Computed values

Within r²SCAN, Al1 Gd1 O6 W1 in Pna21 is found to have a G-modulus of 108 GPa and an E-modulus of 272 GPa.

Within r²SCAN, the (010) surface of CaYZn4 in Immm is found to have a γ_surf of 1.04 J/m².

Within HSE, Ag3Cd3Ga11Te20 in R3 is found to have a calculated Eg of 1.92 eV.

Measurements on Rh2O3 (Pbca) find a density of 8.19 g/cm³ (III, orthorhombic, X-ray density, metastable at room temperature, X-ray diffraction). Within r²SCAN, beta-rhodium(III) oxide is found to have a mass density of 8.13 g/cc, an E_compound − E_competing phases of -33 meV/atom and an E_coh of 4.76 eV atom⁻¹.

Within r²SCAN, Al1 Au1 Cd2 S4 in I-42m is found to have a mass density of 5.20 g/cc, an E_compound − E_competing phases of 70 meV/atom and an E_coh of 3.39 eV atom⁻¹.

Y2Sn2O5S2 in I4/mmm was studied in r2SCAN+rVV10, where its bulk modulus K equals 137 GPa.

Within r2SCAN+rVV10, the (10-14) tungsten sulfoselenide surface in P-6m2 (remark: may be polar) is found to have a γ_surf of 1.25 J/m².

Within r2SCAN+U+rVV10, Cu1 Ni2 O3 in C2/m is found to have a mass density of 6.83 g/cc and an E_compound − E_competing phases of 16 meV/atom.

Within Eliashberg theory (on r2SCAN's linear response, with PBEsol's spin-orbit correction), B3 W2 in R-3m (spin-orbit: if heavy) is found to have an isotropic Migdal–Eliashberg critical temperature of 3.1 K, an anisotropic Migdal–Eliashberg critical temperature Tc (r²SCAN, SOC-corrected where applicable) of 3.5 K, an electron-phonon coupling parameter λel-ph of 0.56, a logarithmic average phonon frequency ω_log in r2SCAN, including any spin-orbit correction of 25.5 meV, a r2SCAN electronic specific heat coefficient γ, including any spin-orbit correction of 6.57 mJ/(mol K²) and a London magnetic penetration depth of the defect-free crystal (r2SCAN plus any SOC correction) of 44 nm.

GaAlO3 in R3c (temperature: 300) was studied in Boltzmann equation in r2SCAN, where its average κL at 300 K (BTE, r2SCAN) equals 17.16 W/m·K, its lowest directional κL at 300 K (r2SCAN) equals 16.2 W/m·K, its max-to-min anisotropy ratio of the phonon thermal conductivity at 300 K from r²SCAN BTE calculations equals 1.18, its r2SCAN Boltzmann-equation mean phonon linewidth relative to frequency at 300 K equals 1.30 % and its wave-like tunneling fraction of the lattice thermal conductivity at 300 K from the Boltzmann transport equation with r2SCAN equals 3.00 %.

When GeS2 (P21/c) is measured, the formation enthalpy is -125 kJ/mol (at 298 K, by fluorine bomb calorimetry). Within r2SCAN+rVV10, delta-germanium disulfide in I41/acd is found to have a formation energy from the elements of -0.40 eV atom⁻¹.

PdCuAl3 in Cmcm (spin-orbit: if heavy) was studied in r²SCAN, where its lowest principal value of ρe-ph at 300 K from r2SCAN with any correction for spin-orbit interaction equals 7.70 μΩ-cm, its maximum-to-minimum directional resistivity ratio from r2SCAN with any spin-orbit coupling correction equals 1.20, its phonon contribution to the electrical resistivity at 77 K (Ziman formula) equals 1.02 μΩ-cm, its phonon-limited TCR at 300 K (r2SCAN, including any SOC correction) equals 0.384 % per K, its electron transport relaxation time τtr at 300 K (Drude model, r2SCAN, incl. any SOC correction) equals 18.9 fs and its plasma frequency (r2SCAN, with any SOC correction) equals 5.62 eV.

Within r2SCAN+rVV10, Pt2 Se4 Th1 in Cc is found to have a G-modulus of 21 GPa and an E-modulus of 55 GPa.

Within Eliashberg theory (on r2SCAN's linear response, with PBEsol's spin-orbit correction), tantalum in Im-3m is found to have a superconducting coherence length in the clean limit of 46 nm, an electron–phonon coupling constant times mean square phonon energy (r2SCAN, including any spin–orbit correction) of 187 meV² and a logarithmic average phonon frequency ω_log in r2SCAN, including any spin-orbit correction of 12.1 meV.

Ni1 O6 Pd1 Rh2 in R3 was studied in r2SCAN+U, where its mass density equals 7.43 g/cc and its E_compound − E_competing phases equals 74 meV/atom.

Within r²SCAN, Cs1 La1 Ni6 P6 Sr1 in P4/nmm is found to have a current spin polarization P (majority minus minority) of 0.00 %, a smallest principal plasma frequency of 0.26 eV, an intraband plasma frequency maximised over crystal directions of 4.94 eV, a ρλ figure of merit of 14.4 10⁻¹⁶ Ω m², a resistivity–mean free path product along the most favorable axis of 9.6 10⁻¹⁶ Ω m² and a square root of the Fermi-surface average of v_F² of 4.50 10⁵ m/s.

Within r2SCAN+rVV10, Bi3 Lu1 Sr3 in Pnma is found to have a formation energy from the elements of -1.07 eV atom⁻¹.

Cu3 O8 Rh4 in R-3m (double counting: following, bands: r2scan, kelvin: 600) was studied in r2SCAN+DMFT at 600 K, paramagnetic, with an assumed rate for phonons (remark: with mostly assumed scattering), where its ρ(T = 600 K) calculated within DMFT equals 741 μΩ-cm and its Seebeck coefficient S at T = 600 K from dynamical mean-field theory equals 74 μV K⁻¹.

F1 In1 La2 in P4/nmm was studied in r²SCAN, where its mass density equals 6.19 g/cc, its E_coh equals 4.49 eV atom⁻¹ and its total density of states (TDOS) at EF equals 0.458 per eV per atom.

Within r2SCAN+rVV10, GaAl4P5 in Imm2 is found to have a net magnetic moment μ of 0.00 μB/atom.

Within linear response in r2SCAN, TiTc2Si in Fm-3m (spin-orbit: if heavy) is found to have an electron-phonon coupling parameter λel-ph of 0.69.

the (10-14) Ba6 Hf5 Ni1 O18 surface in R-3m (spin-unpolarized) was studied in r2SCAN+rVV10, where its γ_surf equals 1.28 J/m².

The (0001) surface of Ta2N in P-31m was studied in r²SCAN, where its γ_surf equals 2.82 J/m².

Ba12 Ni11 O33 in R32 was studied in r2SCAN+U, where its formation energy from the elements equals -1.92 eV atom⁻¹.

Within r²SCAN, C3 Sc1 W2 in P63/mmc is found to have an Allen-Dynes logarithmic average frequency ωln calculated with the r2SCAN functional of 32.5 meV, an intrinsic London penetration depth calculated with r²SCAN of 58 nm, a ξ0 (clean limit, r2SCAN) of 58 nm, a r2SCAN superconducting gap anisotropy on the Fermi surface of 34 % and a λ⟨ω²⟩ (r2SCAN) of 1529 meV².

Ac1 Ga1 N2 in P21/c was studied in r²SCAN, where its bulk modulus K equals 108 GPa.

dysprosia in P-3m1 (temperature: 300) was studied in r²SCAN, where its max. principal κL (300 K, BTE, r2SCAN) equals 5.96 W/m·K, its lattice contribution to the thermal conductivity at 300 K (directional average, single isotope per element, r2SCAN + BTE) equals 5.86 W/m·K, its four-phonon contribution to the total scattering rate of heat-carrying phonons at 300 K (BTE, r2SCAN) equals 13.0 %, its Λ at κ_cum/κL = 0.5 (r2SCAN phonon BTE, 300 K) equals 15.5 nm, its lattice contribution to the thermal conductivity along a at 300 K (Boltzmann transport, r2SCAN functional) equals 5.96 W/m·K and its lattice contribution to the thermal conductivity along b at 300 K (Boltzmann transport, r2SCAN meta-GGA) equals 5.96 W/m·K.

Within r2SCAN with spin-orbit coupling, Ge3Te2Se in P-3m1 is found to have a signed inversion gap at the r2SCAN level (positive if normal, negative if inverted) of 0.03 eV.

Ba4 Sn1 in P4/nbm was studied in r²SCAN, where its max. atomic moment equals 0.11 μ_B, its saturation magnetization equals 0.07 T and its magnitude of the spin polarization at the Fermi level equals 40 %.

Within r²SCAN, Ge1 In1 Te2 in P4/mmm is found to have a net magnetic moment μ of 0.00 μB/atom.

Within r²SCAN, C3 Mo2 Nb2 in C2/c is found to have a net magnetic moment μ of 0.00 μB/atom.

Within r2SCAN+rVV10, CaSbS2F in Pca21 is found to have a mass density of 3.90 g/cc, an E_compound − E_competing phases of -4 meV/atom and an E_coh of 4.36 eV atom⁻¹.